First-principles data

r2SCAN meta-GGA run on ordered Al0.5Ga0.5N (P3m1), -1.2% uniaxial strain parallel to [11-20] finished: volume = 10.9 Å³ per atom
rev-vdW-DF2 run on Tl2Bi2Se5 (P-3m1) finished: volume = 28.2 Å³ per atom
HSE06+D3 run on CB4Cl6O (R3m), +1.5% shear strain between [0001] and [11-20] finished: calculated smallest direct gap = 5.471 eV, energy relative to the unstrained cell = 0.035 meV/atom, shear stress = 0.036 GPa
r2SCAN meta-GGA run on MgVO3 (Cmcm) (remark: doubtful: two programs disagree under PBEsol) finished: extinction coefficient at 193 nm = 0.898
GGA-PBEsol run on Ir2Rh4Al3Ge3 (Pmmm) finished: lowest optical phonon at the zone centre (negative if imaginary) = 43.06 cm⁻¹
r2SCAN0 run on vysotskite (PdS) (P42/m), +2.4% uniaxial strain parallel to [100] finished: calculated band gap = 1.64 eV [observed: unstrained PdS (P42/m): band gap = 1.6 eV]
rVV10 run on C6H6IP (P21/m), -0.8% uniaxial strain parallel to [010] finished: hole mass (harmonic mean over directions) = 2.649 m_e, energy relative to the unstrained cell = 0.232 meV/atom, uniaxial stress, positive in tension = -0.152 GPa
r2SCAN meta-GGA run on NaLaTi2O6 (P4/mmm), (100) in-plane biaxial strain of -2% finished: lattice constant c = 7.670 Å, density = 5.157 g/cm³, mean distance to the nearest neighbour = 2.062 Å, shortest distance from La to its first shell of neighbours = 2.617 Å, longest distance from La to its first shell of neighbours = 2.725 Å, strain normal to the (100) plane = 1.333 %
r2SCAN meta-GGA run on Cd6Zn (R-3) finished: bulk modulus = 44 GPa
MACE-MPA-0 (machine-learned potential) run on La2RhAl4Ge2 (I4/mmm) finished: lowest optical phonon at the zone centre (negative if imaginary) = 71.30 cm⁻¹
r2SCAN meta-GGA run on Ba2CdAs2 (Ibam), +3% shear strain between [001] and [010] finished: energy relative to the unstrained cell = 1.415 meV/atom, shear stress = 0.458 GPa
rVV10+SOC run on USbTe (P4/nmm) finished: calculated band gap = 0.00 eV [observed: band gap = 0 eV (a metal, no gap)]
PBEsol+DMFT run on Ru6CoCu (Pm-3), at the lattice parameters of Ru6CoAg finished: largest lasting moment of a d shell in the paramagnet = 0.804 μB, largest instantaneous moment of a d shell = 1.678 μB, mass enhancement of the quasiparticles = 1.629
BLYP+D3 run on BaSnO3 (R-3), 20 GPa finished: volume = 14.3 Å³ per atom [observed: BaSnO3 (Pm-3m) at ambient pressure: volume = 13.87 Å³/atom (diffraction)]
LAK run on InAlS3 (Pm-3m) (remark: doubtful) finished: density of states within about 0.2 eV of the Fermi level = 0.922 states/eV per atom
PET-MAD-S 1.6 (machine-learned potential) run on SiC (P3m1) finished: volume = 10.4 Å³ per atom [observed: SiC (51-layer polytype, R3m): volume = 10.34 Å³/atom (diffraction)]